Task: estimate the DFT (PBEsol) result for CuInF$_4$ (space group C2/m) (-0.8% biaxial strain in the (001) plane).
Answer: mean atomic volume 13.9 Å3/atom

Q: What does GW (G0W0 from PBEsol) give for CaTiO$_3$ (space group P4mm)?
A: The computed VBM–CBM gap is 4.33 eV.
Experiment gives CaTiO3 (orthorhombic perovskite, Pnma) a band gap of 3.62 eV (powder, 300 K, UV-vis diffuse reflectance).

Q: What does DFT (PBE) give for β-pyrochlore CsOs$_2$O$_6$?
A: The D(E) averaged from about 0.4 eV below to about 0.4 eV above E$_F$ is 0.605 states/eV per atom.

Task: estimate the PET-OMAD-S (machine-learned potential) result for LaYO3 (space group P-3m1) (+2.25% shear strain between [11-20] and [1-100]).
Answer: strain energy 1.030 meV per atom and shear component of the stress tensor 1.001 GPa

Q: What does DFT (PBEsol) give for CoNiGeSi (space group P21/m) (-4.5% biaxial strain in the (001) plane, other dimensions held)?
A: The mean distance to the closest neighbouring atom is 2.220 angstrom, the shortest Ge–neighbor distance in the first coordination shell is 2.271 angstrom and the maximum distance from Ge to its first-shell neighbors is 2.551 angstrom.

Q: What does LAK give for Ti$_3$V$_3$Al$_2$C$_4$ (space group P$\bar{3}$m1)?
A: The D(E) averaged from about 0.4 eV below to about 0.4 eV above E$_F$ is 0.366 states/eV per atom.

Task: estimate the GFN1-xTB (tight binding) result for InN (-1.2% biaxial strain in the (11-20) plane) (remark: without LO-TO splitting).
Answer: highest optical phonon frequency at Γ 438 cm⁻¹
Measurements on InN (F-43m) find a highest zone-centre phonon of 457 cm⁻¹ (film, Raman scattering).

Q: What does DFT (PBE) give for FeCo2Ni (space group Cmmm) (-1% biaxial strain in the (001) plane)?
A: The D(E) averaged from about 0.2 eV below to about 0.2 eV above E$_F$ is 0.958 states/eV per atom, the average v$_F$ is 2.827 10⁵ m/s, the spin polarisation near the Fermi level is -68.32 %, the max. atomic spin moment m$_s$ is 2.553 μB, the strain energy is 2.882 meV per atom and the half-trace of the in-plane stress tensor (compression negative) is -3.662 GPa.